When Li4ZrTiO6 [C2] is calculated with r²SCAN, the mass density is 3.912 g cm⁻³, the mean nearest-neighbour distance is 2.010 Å, the a is 5.232 Å, the length of lattice vector b is 8.822 Å, the c-axis lattice parameter is 5.202 Å and the conventional unit cell angle β is 111.7 deg.
When the (11-20) hexagonal intermetallic TiAuAl surface [P-6m2] (8.7 Å thick) is calculated with HSE06 (remark: doubtful: it includes the strain energy of another functional's geometry), the surface formation energy is 1.8 J/m^2.
We ran HSE06 on beta-NaS [P63/mmc] and found that its E_form is -0.9 eV/atom. In experiments on NaS (P63/mmc), the formation enthalpy is -398 kJ/mol for Na2S2, or -1.03 eV/atom (powder, 298.15 K, experimental value quoted from the National Bureau of Standards tables).
We ran PBEsol on the (110) tetragonal intermetallic MgZr2Mo surface [P4/mmm] (9.6 Å thick) and found that its WF is 4.2 eV.
We ran r²SCAN on tetragonal intermetallic W2CoPt [I4/mmm] and found that its near-Fermi-level density of states (DOS, window half-width ≈ 0.4 eV) is 0.662 states/eV per atom.
When the (11-20) rhombohedral cesium erbium sulfide CsErS2 surface [R-3m] (4.0 Å thick) is calculated with PBEsol (remark: doubtful: the run may have ended in a false, metastable or unconverged electronic or spin state), the CBM depth below vacuum is 4.4 eV.
We ran r²SCAN on the (100) monoclinic WTiSiGe3 surface [C2] (10.5 Å thick) and found that its WF is 4.5 eV.
When the neutral Al self-interstitial in orthorhombic intermetallic ScAl2 [Cmmm] (72-atom supercell) is calculated with PBEsol, the near-Fermi-level density of states (DOS, window half-width ≈ 0.4 eV) is 0.412 states/eV per atom.
We ran r²SCAN on Ru on the Rh site in trigonal potassium rhodium telluride KRhTe2 [P-3m1] (1/9 substitution) and found that its total magnetization of the cell is 1 Bohr magnetons and its highest spin moment of any atom is 0.492 Bohr magnetons.
When V3Mo2Cr4 [P-3m1] is calculated with r²SCAN, the a is 4.175 Å, the c-axis lattice parameter is 7.681 Å, the mass density is 7.917 g cm⁻³, the mean nearest-neighbour distance is 2.518 Å and the minimum interatomic distance is 2.474 Å.
When H on the O site in rhombohedral SrCa2TeO6 [R-3] (1/18 substitution) is calculated with DD-r²SCANH, the calculated occupied-unoccupied gap is 2.966 eV, the total magnetization of the cell is 1 Bohr magnetons and the highest spin moment of any atom is 0.142 Bohr magnetons.
We ran PBEsol on hexagonal thulium hydride TmH3 [P6_3/mmc] and found that its a is 3.561 Å and its c-axis lattice parameter is 6.403 Å. In experiments on it, a = 3.599, c = 6.489 Å (LaF3 type (tysonite)).
When rhombohedral titanium aluminum carbide Ti2AlC [R3m] is calculated with MGGAC, the near-Fermi-level density of states (DOS, window half-width ≈ 0.4 eV) is 0.381 states/eV per atom.
When a neutral vacant Se site (site 4 of 4) in orthorhombic tantalum niobium molybdenum selenide Ta2NbMoSe8 [Imm2] (24-atom supercell, referenced to the pure elements) is calculated with rVV10, the defect formation enthalpy ΔHf is 2.7 eV.
We ran HSE06 on monoclinic magnesium hafnium oxide Mg2HfO4 [C2/m] and found that its calculated energy band gap is 5.5 eV.
We ran r²SCAN on Ni on the Pt site in cubic intermetallic Nb6PtAg [Pm-3] (1/4 substitution) and found that its near-Fermi-level density of states (DOS, window half-width ≈ 0.4 eV) is 1.020 states/eV per atom.
When the (0001) rhombohedral intermetallic V3Ru2Fe2 surface [R-3m] (17.7 Å thick) is calculated with r²SCAN (remark: doubtful), the WF is 4.2 eV.
We ran r²SCAN on cubic barium calcium niobium oxide Ba4CaNb3O12 [Im-3m] and found that its near-Fermi-level density of states (DOS, window half-width ≈ 0.4 eV) is 0.275 states/eV per atom.
We ran r²SCAN+rVV10 on the (110) surface of PtAgO2 [C2/m] (8.8 Å film) and found that its WF is 5.7 eV.
We ran HSE06 on the (10-10) rhombohedral intermetallic Sc4Ru3Ga surface [R-3m] (6.5 Å thick) and found that its calculated energy band gap is 0.0 eV.
We ran PBEsol on Cu on the Cd site (site 2 of 2) in monoclinic ordered Cd0.25Zn0.75O [Pm] (1/4 substitution) and found that its total magnetization of the cell is 1.019 Bohr magnetons and its highest spin moment of any atom is 0.558 Bohr magnetons.
We ran MACE-MPA-0 (machine-learned potential) on tetragonal intermetallic Ca5Ga [P4/mmm] and found that its volume per atom is 36 Å³ per atom.
When the (110) orthorhombic intermetallic La2Ni2Au surface [Cmmm] (11.3 Å thick) is calculated with HSEsol, the WF is 2.6 eV.
We ran HSE06 on monoclinic intermetallic TaTi2Ni3Al18 [C2] and found that its near-Fermi-level density of states (DOS, window half-width ≈ 0.4 eV) is 0.288 states/eV per atom and its mixing energy relative to TiNiAl6 and TaNiAl6 in the C2 structure is 0.870 meV per atom.